DFT results

B2Al4P5As [P3m1, trigonal], (0001) biaxial strain, ε = +0.75% | r2SCANh | volume: 18 Å³/atom
CuAu-type IrNb, (110) biaxial strain, ε = -0.8% | r2SCAN | volume: 16 Å³/atom [lab value: unstrained IrNb (P4/mmm): volume = 15.65 Å³/atom (diffraction)]
SnGeSi4 [P3m1, trigonal], +1.6% uniaxial deformation along [0001] | LDA | volume: 22 Å³/atom
ZrHfSi2O8 [I-4, tetragonal], (001) biaxial strain, ε = +2.4% | PBEsol | volume: 10 Å³/atom
TlK2PO4 [Imm2, orthorhombic] | r2SCAN+D3(BJ)-ATM | volume: 17 Å³/atom
Ta5Si [R-3m, rhombohedral] | TM | volume: 18 Å³/atom
RbNa2AgS2 [Pnnm] | PBEsol | volume: 27 Å³/atom
CoLi2Sr2O2S2 [I4/mmm, tetragonal] | MACE-MPA-0 (machine-learned potential) (remark: doubtful: it relaxed to a cell whose proportions differ from the given one's by over 8%) | volume: 16 Å³/atom
Mo4B2SnGe [P-6m2] | r2SCAN-L | volume: 14 Å³/atom
ordered GaAs0.8Sb0.2 [Cm, monoclinic] | GFN1-xTB (tight binding) | volume: 25 Å³/atom
Cu2LaMg [P63/mmc, hexagonal] | SG4 | volume: 20 Å³/atom
In4TeSe2S [Cm, monoclinic] | PET-MAD-S 1.6+D3(BJ) (machine-learned potential) | volume: 30 Å³/atom
Mn6N [P-31m, trigonal], (0001) biaxial strain, ε = -1.6% | SevenNet-l3i5 (machine-learned potential) | volume: 10 Å³/atom
rock-salt CaO, (111) biaxial strain, ε = -1.6% | SevenNet-l3i5 (machine-learned potential) | volume: 14 Å³/atom [lab value: unstrained CaO (Fm-3m): volume = 13.97 Å³/atom (293 K, diffraction)]
CClF3 [Cmc21, orthorhombic], under 2 GPa | BLYP+D3(BJ) | volume: 14 Å³/atom
Ag4IClBr2 [I-4] | r2SCAN | volume: 31 Å³/atom